Computed values

Within GGA-PBEsol, hexagonal Hf2OsIn3 (P63/mmc) is found to have a DOS near EF (about ±0.4 eV) of 0.658 states/eV per atom, a modulus of rigidity (Hill average) of 65.61 GPa, a VRH Young's modulus of 170.5 GPa, an elastic stiffness c11 of 205.8 GPa, an elastic stiffness c12 of 110.4 GPa and an elastic stiffness c13 of 96.03 GPa.
tetragonal MgTaPt2 (P4/mmm) was studied in GGA-PBEsol, where its DOS near EF (about ±0.4 eV) equals 0.422 states/eV per atom, its modulus of rigidity (Hill average) equals 95.90 GPa, its VRH Young's modulus equals 244.2 GPa, its elastic stiffness c11 equals 343.1 GPa, its elastic stiffness c12 equals 82.64 GPa and its elastic stiffness c13 equals 130.5 GPa.
trigonal Mo3MnInSnC2 (P3m1) ((2,2) superlattice) was studied in GGA-PBEsol, where its mass density equals 9.023 g/cm³, its nearest-neighbor distance averaged over all atoms equals 2.264 Å, its a equals 3.097 Å, its lattice parameter c equals 26.60 Å, its mean nearest-neighbour (NN) distance of indium for a coordination number of 12 equals 3.005 Å and its mean nearest-neighbour (NN) distance of tin for a coordination number of 12 equals 2.980 Å.
Within r²SCAN, orthorhombic ZrTiNi2Pd2 (Cmmm) ((1,1) superlattice) is found to have an E_f of -0.46 eV per atom.
Within PET-OMat-S (machine-learned potential), orthorhombic FeCo4Pt (Amm2) is found to have an E_f of -0.04 eV per atom.
Ti2PdIrSiGe (Pm) (1 + 1 superlattice) was studied in HSE, where its computed band gap Eg equals 0.00 eV.
Within HISS, monoclinic Ti2HfTaC2N2 (Cm) ((1,1) superlattice) is found to have a computed band gap Eg of 0.00 eV.
Within MACE-MPA-0 (machine-learned potential), tetragonal LiPdCu6 (P4/mmm) ((1,1) superlattice) is found to have a modulus of rigidity (Hill average) of 45.42 GPa, a VRH Young's modulus of 120.3 GPa, a νH of 0.325, an isotropic aggregate VP of 4.633 km/s, a S-wave velocity of the polycrystalline material of 2.361 km/s and a θD from the mean sound velocity of 338.5 K.
monoclinic La2TaNbO8 (Cm) ((2,2) superlattice) was studied in r²SCAN, where its mean nearest-neighbour (NN) distance of tantalum for a coordination number of 6 equals 1.991 Å and its mean nearest-neighbour (NN) distance of niobium for a coordination number of 6 equals 1.992 Å.
monoclinic MoPt2Pd2 (C2/m) was studied in MACE-MPA-0 (machine-learned potential), where its volume per atom equals 15.3 Å³/atom.
tetragonal Hf2Zr2C (P4mm) ((2,2) superlattice) was studied in BEEF-vdW, where its computed band gap Eg equals 0.00 eV.
tetragonal zirconium germanate (I41/a) was studied in GGA-PBEsol, where its photon energy at which the absorption coefficient reaches 10 μm⁻¹ equals 4.336 eV, its reflectance at 589 nm equals 15.63 %, its real refractive index (589 nm) equals 2.307, its k (589 nm) equals 0.000, its real refractive index (193 nm) equals 2.726 and its k (193 nm) equals 1.143.
Within MACE-MPA-0 (machine-learned potential), MoWPt4Pd4 (P21/m) (2 + 2 superlattice) is found to have a modulus of rigidity (Hill average) of 98.80 GPa, a VRH Young's modulus of 262.1 GPa, a νH of 0.327, an isotropic aggregate VP of 4.884 km/s, a S-wave velocity of the polycrystalline material of 2.478 km/s and a θD from the mean sound velocity of 332.8 K.
Within PET-OMat-S (machine-learned potential), orthorhombic Pd4Si (Cmmm) is found to have an E_f of -0.47 eV per atom.
Within GGA-PBEsol, trigonal K6OSeS (P-3m1) ((2,2) superlattice) is found to have a conduction-band effective mass of 0.31 m_e.
Within GGA-PBEsol, hexagonal HfZr3Ti3In (P-6m2) ((1,1) superlattice) is found to have an E_f of -0.02 eV per atom.
monoclinic ordered Mg0.5Cd0.5Te (C2/m) was studied in GGA-PBEsol, where its volume per atom equals 26.5 Å³/atom.
Within GGA-PBEsol, LuScMn2Ru2Si2Ge2 (C222) (1 + 1 superlattice) is found to have a DOS near EF (about ±0.4 eV) of 0.498 states/eV per atom, a spin polarisation near the Fermi level of -9.94 % and a largest on-site spin moment of 2.542 μ_B.
monoclinic Eu2Li2Te2HF (P21/m) ((2,2) superlattice) was studied in GGA-PBEsol, where its mean nearest-neighbour (NN) distance of fluorine for a coordination number of 4 equals 2.464 Å and its mean nearest-neighbour (NN) distance of hydrogen for a coordination number of 4 equals 2.434 Å.
Within GGA-PBEsol, Fe2RbSe2 (I4/mmm) is found to have an E_f of -0.48 eV per atom.
Within r²SCAN, tetragonal Na2Sr2ZnHgBi2 (P-4m2) ((1,1) superlattice) is found to have a directionally averaged hole effective mass (harmonic mean) of 0.203 m_e.
trigonal YCu3P2 (P-3m1) was studied in SCAN, where its DOS near EF (about ±0.4 eV) equals 0.085 states/eV per atom.
trigonal YLu (P-3m1) ((4,4) superlattice) was studied in r²SCAN, where its computed band gap Eg equals 0.00 eV.
Experimentally, Zn0.5Cd0.5Se (alloy, F-43m) has a band gap of 2.1 eV (experimental value quoted from Adachi's 2009 compilation). rhombohedral ordered Zn0.5Cd0.5Se (R3m) ((1,1) superlattice) was studied in mBEEF, where its computed band gap Eg equals 1.39 eV.
tetragonal Ni2Al (I4/mcm) was studied in HSE12s, where its computed band gap Eg equals 0.00 eV.
HfPtCo2Ni2 (P-4m2) (4 + 4 superlattice) was studied in GGA-PBEsol, where its computed band gap Eg equals 0.00 eV.
tetragonal Zr4MnFe3 (P4/mmm) was studied in HISS, where its computed band gap Eg equals 0.00 eV.
monoclinic Cu4Ge2TeSSe4 (Cm) ((1,1) superlattice) was studied in rSCAN (remark: doubtful: the gap is so narrow that the bands may be inverted), where its directionally averaged hole effective mass (harmonic mean) equals 0.617 m_e.
Within HSE, monoclinic ZnCdTaN3 (Cm) ((2,2) superlattice) is found to have a computed band gap Eg of 2.66 eV.
Within PET-MAD-S 1.6+D3(BJ) (machine-learned potential), monoclinic Rb2Al2BiAsH2 (Pm) ((3,3) superlattice) is found to have an E_f of -0.45 eV per atom.
Within DFT-LDA, Ga2PSb (C2/m) (remark: doubtful: it includes the strain energy of another functional's geometry) is found to have an E_f of -0.05 eV per atom.
TaNbPd6 (Pmm2) (1 + 1 superlattice) was studied in GGA-PBEsol, where its E_f equals -0.48 eV per atom.